DFT results

[rev-vdW-DF2] CdPbO2 (P4mm): formation energy = -1.03 eV per atom
[MACE-MPA-0 (machine-learned potential)] AgScO3 (P63cm): formation energy = -1.78 eV per atom
[PBE+U] SnTiBa2O6 (P4/mmm) (remark: doubtful): hole mass (harmonic mean over directions) = 1.087 m_e
[PBE0@PBE] SnSiO4 (Cmmm), +0.8% uniaxial strain parallel to [100]: theoretical band gap = 4.68 eV
[MACE-MPA-0 (machine-learned potential)] NiPdGe (P4/nmm), (001) plane strained biaxially by +1.5%: volume = 14.2 Å³ per atom
[RPBE] MnFe3 (Cmmm): density of states within about 0.2 eV of the Fermi level = 1.004 states/eV per atom, mean Fermi velocity = 3.021 10⁵ m/s, spin polarisation near the Fermi level = 46.15 %, largest spin moment on one atom = 2.292 μB
[MEAM (force field)] α-Ti (P63/mmc), +0.5% uniaxial strain along [1-100] (remark: without LO-TO splitting): highest zone-center phonon = 257 cm⁻¹
[HSE06@PBE] Al2In2YN5 (Cm), +2% uniaxial strain parallel to [010]: theoretical smallest direct gap = 2.357 eV
[DFT (PBEsol)] GaLiS2 (Pca21): volume = 20.4 Å³ per atom; vs observed: GaLiS2 (Pna21): volume 20.01 Å³/atom (diffraction)
[r2SCAN+SOC] GaCu3N (Pm-3m), at a pressure of 2.5 GPa: density of states within about 0.2 eV of the Fermi level = 0.359 states/eV per atom
[r2SCAN meta-GGA] CuPt (P-6m2): formation energy = -0.16 eV per atom
[CHGNet 0.3.0 (machine-learned potential)] RuHfPb2O6 (I4/m), (110) plane strained biaxially by -2.4%: energy relative to the unstrained cell = 12.27 meV/atom, mean in-plane stress, positive in tension = -6.759 GPa
[SevenNet-l3i5 (machine-learned potential)] Sn2GeSi (R3m): lowest optical phonon at the zone centre (negative if imaginary) = 59.00 cm⁻¹
[TPSS] Nb3TaO8 (Pmmm): density of states within about 0.4 eV of the Fermi level = 0.453 states/eV per atom
[PBE+D3(BJ)] ReMoW2S8 (P-6m2), sheared by +3% between the [1-100] and [0001] axes: mean distance to the nearest neighbour = 2.400 Å, shortest distance from S to its first shell of neighbours = 2.389 Å, longest distance from S to its first shell of neighbours = 2.411 Å
[PBE+D3] wurtzite GaP (P63mc), +0.75% biaxial strain in the (0001) plane: energy relative to the unstrained cell = 1.397 meV/atom, mean in-plane stress, positive in tension = 1.409 GPa
[PET-OMAD-S (machine-learned potential)] NiNbGe2Si2 (C2), at a pressure of 10 GPa: volume = 13.6 Å³ per atom
[optB86b-vdW] alpha-MoSi2 (I4/mmm), (110) plane strained biaxially by -2%: density of states within about 0.2 eV of the Fermi level = 0.080 states/eV per atom
[DFT (PBEsol)] Ni4PtFeMn2 (Pmm2), (010) plane strained biaxially by -1.5%: density of states within about 0.2 eV of the Fermi level = 1.175 states/eV per atom, spin polarisation near the Fermi level = 19.22 %, largest spin moment on one atom = 3.080 μB, energy relative to the unstrained cell = 4.484 meV/atom, mean in-plane stress, positive in tension = -4.400 GPa
[r2SCAN meta-GGA] SnTh2 (I4/mcm): density of states within about 0.2 eV of the Fermi level = 0.679 states/eV per atom
[PBE0+SOC] NiAs-type BaO, (0001) plane strained biaxially by +0.5%: theoretical band gap = 4.51 eV; vs observed: unstrained BaO (Fm-3m): band gap 3.9 eV
[DFT (PBE)] SnTi2O6 (C222): lowest optical phonon at the zone centre (negative if imaginary) = -33.17 cm⁻¹, mean electronic relative permittivity = 3.183
[AM05] W2VN3 (R32): density of states within about 0.2 eV of the Fermi level = 0.540 states/eV per atom
[SCAN] Sn2SSe3 (Pm), uniaxial ε_[001] = +2.4%, ε⊥ = 0 (remark: doubtful: the k-points may have missed a band edge, or a crossing of bands): theoretical smallest direct gap = 1.095 eV
[DFT-LDA] PbSiGe2 (P3m1), +1.5% biaxial strain in the (0001) plane (remark: doubtful): mean Fermi velocity = 3.550 10⁵ m/s
[DFT-LDA] Ti2ScKO6 (Pmm2) (remark: doubtful): electron effective mass = 1.29 electron masses
[WC] AlCdHg4Sr2 (R-3m), using the Sr2Hg4CdIn cell parameters: theoretical band gap = 0.00 eV
[DFT (PBEsol)] GdYO3 (P3m1), -2% uniaxial strain parallel to [1-100]: lattice constant a = 3.630 Å, lattice constant c = 5.836 Å, density = 7.216 g/cm³, mean distance to the nearest neighbour = 2.257 Å, shortest distance from Gd to its first shell of neighbours = 2.213 Å, longest distance from Gd to its first shell of neighbours = 2.595 Å
[HSE06 hybrid DFT] LuLaO3 (P3m1), (0001) plane strained biaxially by -1.6%: theoretical band gap = 5.71 eV; vs observed: unstrained LuLaO3 (perovskite, Pnma): optical gap 5.6 eV
[DFT (PBE)] InAlN2 (Pmn21): theoretical band gap = 1.11 eV; vs observed: Al0.5In0.5N (alloy, wurtzite, P63mc): optical gap 2.56 eV (film, sputtered on sapphire, degenerate n-type 10^20-10^21 cm-3, Burstein-Moss shifted)
[GLLB-SC] SnCdO2 (P4/nmm), at a pressure of 1 GPa: electron effective mass = 0.52 electron masses
[PET-MAD-S 1.6 (machine-learned potential)] PdTiSi2 (Pmn21) (remark: without LO-TO splitting): highest zone-center phonon = 377 cm⁻¹